DFT results

Calculations on SnHfSiGeO7 [P1] with TASK yield a computed E_g^dir of 4.280 eV.
With DFT-LDA, we obtain for RbNaCdS₂ [I4̄m2] a computed E_g^dir of 1.346 eV.
With TASK, we obtain for PtSnS2Se [C2/m] a computed E_g^dir of 1.399 eV.
Calculations on Rb₂SBr₆ [Fm3̄m] with hybrid DFT (HSE06) yield a computed E_g^dir of 2.610 eV.
Calculations on AuBiS2 [R-3m] (+1.5% biaxial strain in the (0001) plane, other dimensions held) with N12 yield a computed E_g^dir of 1.524 eV.
Calculations on Rb₂Ag₂ThS₄ [C2/m] with HSEsol yield a computed E_g^dir of 2.322 eV.
With rev-vdW-DF2, we obtain for ScHBrI [R3m] a computed E_g^dir of 2.487 eV.
With DSH, we obtain for Ti₄Ni₄In₂SbAs [I4̄] a computed E_g^dir of 0.237 eV.
Calculations on Ba₄BiCl₅ [Immm] with DD-PBE0 yield a computed E_g^dir of 2.476 eV.
Calculations on LaAlPAs [Cm] with DFT (r2SCAN) yield a computed E_g^dir of 0.451 eV.
Calculations on Mg₆GeO₈ [Fm3̄m] with DFT (r2SCAN) yield a computed E_g^dir of 5.156 eV.
With TM, we obtain for CsRbLa₂O₄ [P6̄m2] (+1.5% (0001) biaxial strain) a computed E_g^dir of 3.073 eV.
Calculations on MgSbSe₂I [C2/m] (under uniaxial strain of +1.6% in the [100] direction) with DFT (r2SCAN) yield a computed E_g^dir of 1.603 eV.
With DD-r²SCANH, we obtain for Mg3ZnO4 [R-3m] (-1.5% uniaxial strain along [0001]) a computed E_g^dir of 6.914 eV.
Calculations on La₃AuS₆ [P1̄] with hybrid DFT (HSE06) yield a computed E_g^dir of 1.843 eV.
Calculations on ordered Sn₀.₅Si₀.₅O₂ [Cmmm] (under uniaxial strain of +2% in the [001] direction) with DFT (r2SCAN) yield a computed E_g^dir of 2.891 eV.
Calculations on reidite (zirconium(IV) silicate) [I4₁/a] with DFT-LDA yield a computed E_g^dir of 4.290 eV.
Calculations on ZnSe (zinc monoselenide) [R3m] (-1% (0001) biaxial strain) with LC-ωPBE yield a computed E_g^dir of 7.254 eV, an energy relative to the unstrained structure of 2.145 meV/atom and a mean biaxial stress (tension positive) of -1.572 GPa. When unstrained ZnSe (F-43m) is measured, the band gap is 2.7 eV (bulk).
Calculations on SrO (strontium monoxide) [P6₃/mmc] with hybrid DFT (HSE06) yield a computed E_g^dir of 3.932 eV. In experiments on SrO (NaCl type, Fm-3m), the smallest direct gap is 5.79 eV (single crystal, 2 K, direct gap at X point).
With DD-r²SCANH, we obtain for HfZr₂SiC₄ [P3m1] (+0.75% (112̄0) biaxial strain) a computed E_g^dir of 1.630 eV.
Calculations on InBN₂ [P4̄m2] (under uniaxial strain of +1.5% in the [001] direction) with DD-RSH-CAM yield a computed E_g^dir of 1.804 eV.
Calculations on MgSe (magnesium selenide) [Pmmn] with SCAN+rVV10 yield a computed E_g^dir of 3.234 eV. In experiments on MgSe (zinc blende, F-43m), the band gap is 4.05 eV (300 K).
Calculations on SrZn₃S₄ [P4/mmm] with AK13 yield a computed E_g^dir of 1.085 eV.
Calculations on GeO₂ (germanium(IV) oxide) [Pna2₁] (under uniaxial strain of -1% in the [100] direction) with r²SCAN+rVV10 yield a computed E_g^dir of 4.460 eV. Measurements on unstrained GeO2 (rutile, P42/mnm) find a band gap of 4.6 eV (single crystal, spectroscopic ellipsometry).
With r²SCAN+rVV10, we obtain for rhombohedral dibismuth tritelluride [R3̄m] a computed E_g^dir of 0.673 eV. In the lab, it shows a smallest direct gap of 0.18 eV.
Calculations on Rb₄HCl₂Br [P2/m] (under uniaxial strain of +1% in the [100] direction) with vdW-DF3-opt1 yield a computed E_g^dir of 3.706 eV.
With DFT (r2SCAN), we obtain for rock-salt BaO [Fm-3m] (+4.5% shear strain between [001] and [110]) a computed E_g^dir of 2.371 eV. As measured, unstrained BaO (NaCl type, Fm-3m) has a smallest direct gap of 3.98 eV (single crystal, 2 K, direct gap at X point).
Calculations on SrCu₂Se₂ [P3̄m1] with DFT-LDA yield a computed E_g^dir of 0.559 eV.
Calculations on InAlBAs₃ [Cm] with hybrid DFT (HSE06) yield a computed E_g^dir of 1.228 eV.
Calculations on Pb₃SnS₄ [R3̄m] (+1.2% (0001) biaxial strain) with HISS yield a computed E_g^dir of 0.704 eV, an energy relative to the unstrained structure of 2.132 meV/atom and a mean biaxial stress (tension positive) of 1.087 GPa.
With GLLB-SC, we obtain for Li₃BrICl [Cc] (-1.5% (100) biaxial strain) a computed E_g^dir of 7.551 eV.
With hybrid DFT (HSE06), we obtain for Cu₄In₃GaO₈ [P3̄m1] a computed E_g^dir of 2.752 eV.